DFT results

## Bi2Sb4Se2Te7 (C2/m), +2.4% uniaxial strain along [010]
optB88-vdW results
computed VBM–CBM gap: 0.0 eV

## spinel Sc2ZnO4
PBE results
reciprocal of the direction-averaged inverse hole effective mass: 0.961 m0

## BiSb3Te6, free-standing 2D crystal
LDA results
electron affinity (EA): 3.9 eV

## GeAs2S2Te2 (Imm2, orthorhombic)
LDA results
formation energy per atom: 0.0 eV per atom

## ThRu2Pb2 (I4/mmm, tetragonal)
AM05 results
electronic density of states near the Fermi level (within about 0.2 eV): 0.527 states/eV per atom

## NiO (R-3m)
PBEsol results
shear modulus (VRH average): 77.09 GPa
E_VRH: 207.4 GPa
C11: 324.5 GPa
C12: 166.0 GPa
C13: 186.3 GPa
C33: 288.5 GPa
lab value: shear modulus = 90.5 GPa (trigonal, single crystal, 296 K, Hill average from single-crystal constants, ultrasonic pulse), Young's modulus = 231.9 GPa (single crystal, 298 K, Voigt-Reuss-Hill average of measured pseudocubic elastic constants)

## cubic strontium titanate (Pm-3m, cubic)
PBEsol results
volume per atom: 12 Å³ per atom
lab value: volume = 11.91 Å³/atom (diffraction)

## HfZr2O6 (P-3m1), at 8 GPa
GW (G₀W₀@PBE) results
computed VBM–CBM gap: 5.0 eV

## tungsten trioxide (P-421m, tetragonal), +0.5% uniaxial strain parallel to [110]
r²SCAN results
computed VBM–CBM gap: 1.7 eV
lab value: unstrained WO3 (P21/c): band gap = 2.6 eV

## CuInSe2 (Pmn21), -1% biaxial strain in the (010) plane
SevenNet-l3i5 (machine-learned potential) results
elastic strain energy: 1.249 meV/atom
average in-plane normal stress (+ tensile, − compressive): -0.770 GPa

## WMoSe2Te2 (P3m1, trigonal), +2.25% equibiaxial strain in (0001)
PBE+D3(BJ) results
lattice parameter a: 3.463 Å
c-axis lattice parameter: 13.08 Å
mass density: 8.469 g/cc
average nearest-neighbor distance ⟨dNN⟩: 2.615 Å
minimum first-shell coordination distance d_min of Mo: 2.557 Å
longest Mo–X distance (X = first-shell neighbor): 2.723 Å

## mohite (dicopper tin trisulfide)
PBEsol results
lattice parameter a: 6.595 Å
cell parameter along the b axis: 11.42 Å
c-axis lattice parameter: 6.620 Å
mass density: 4.840 g/cc
average nearest-neighbor distance ⟨dNN⟩: 2.295 Å
β (conventional cell): 109.7 °
lab value: a = 6.653, b = 11.537, c = 6.665 Å (single crystal, single-crystal X-ray diffraction, on the paper's own axes), density = 4.708 g/cm³ (monoclinic, X-ray density)

## Li2CdMn3O8 (R-3m)
PBE results
remark: without LO-TO splitting
highest phonon wavenumber at q = 0 (without LO–TO splitting): 625 cm^-1

## AlB2-type scandium diboride, -0.5% uniaxial strain parallel to [1-100]
r²SCAN results
lowest ω_opt(Γ) (< 0 if imaginary): 418.8 cm^-1

## SnGe9Si6 (P3m1)
MS2 results
remark: doubtful: it includes the strain energy of another functional's geometry
formation energy per atom: 0.1 eV per atom

## Fe2As (P4/nmm)
r²SCAN results
electronic density of states near the Fermi level (within about 0.2 eV): 0.728 states/eV per atom
spin polarisation of the electronic states near the Fermi level: -32.79 %
largest on-site spin moment: 2.773 Bohr magnetons
lab value: ordered moment = 1.28 μB (for Fe, 290 K, Fe I site)

## ordered Hf0.5Ti0.5O2 (Cmmm, orthorhombic)
PBEsol results
mass density: 7.087 g/cc
average nearest-neighbor distance ⟨dNN⟩: 1.982 Å
lattice parameter a: 6.616 Å
cell parameter along the b axis: 6.665 Å
c-axis lattice parameter: 3.086 Å
closest interatomic contact involving titanium: 1.956 Å
lab value: Hf0.5Ti0.5O2 (Pbcn): density = 7.21 g/cm³

## Zr3SiC4 (P-43m)
SevenNet-l3i5 (machine-learned potential) results
shear modulus (VRH average): 37.77 GPa
E_VRH: 103.9 GPa
C11: 171.3 GPa
C12: 123.1 GPa
C44: 51.08 GPa
Voigt-Reuss-Hill Poisson ratio ν_VRH: 0.376

## Tm3Co6Hg2 (Im-3m)
PBE results
formation energy per atom: -0.1 eV per atom

## LiNa2CuTe2 (P-6m2)
PBEsol results
formation energy per atom: -0.7 eV per atom

## 9R lithium, -1% uniaxial strain parallel to [0001]
r²SCAN results
computed VBM–CBM gap: 0.0 eV
lab value: unstrained Li (R-3m): band gap = 0 eV (a metal, no gap)

## SrHfCu10 (P6/mmm), +1.5% biaxial strain in the (10-10) plane
PBEsol results
elastic strain energy: 3.008 meV/atom

## calcite-type iron borate
LAK results
net magnetization: 0.0 μ_B/atom

## ordered In0.5Ga0.5Sb (P3m1, trigonal), +4.5% shear, axes [11-20] and [1-100]
PBE results
computed VBM–CBM gap: 0.0 eV
lab value: unstrained In0.5Ga0.5Sb (alloy, F-43m): band gap = 0.43 eV

## CdCl2-type cobalt chloride, +1.6% uniaxial strain parallel to [11-20]
vdW-DF-cx results
computed VBM–CBM gap: 0.0 eV
lab value: unstrained CoCl2 (R-3m): optical gap = 3.35 eV (single crystal, charge-transfer absorption edge)

## In2GeSiO7 (Cm), +1% biaxial strain in the (010) plane
PBEsol results
volume per atom: 13 Å³ per atom

## Mg3Cd4SeTe6 (Cm, monoclinic), (001)-plane biaxial strain: +2%, cell clamped out of plane
PBEsol results
average in-plane normal stress (+ tensile, − compressive): 1.659 GPa

## W2GeSiO8 (C2/m)
PBE results
volume per atom: 10 Å³ per atom

## Sc3InN4 (Pm-3m)
RPBE results
formation energy per atom: -1.1 eV per atom

## Hf2ZrTi2N5 (Imm2, orthorhombic), +1% equibiaxial strain in (001)
revTPSS results
electronic density of states near the Fermi level (within about 0.2 eV): 0.355 states/eV per atom

## ordered CaTe0.75Se0.25 (Pm-3m, cubic)
SevenNet-0 (machine-learned potential) results
bulk elastic modulus: 43 GPa

## Zn3SeTe2 (P3m1), +2% biaxial strain in the (0001) plane
r²SCAN results
conduction-band effective mass: 0.13 m0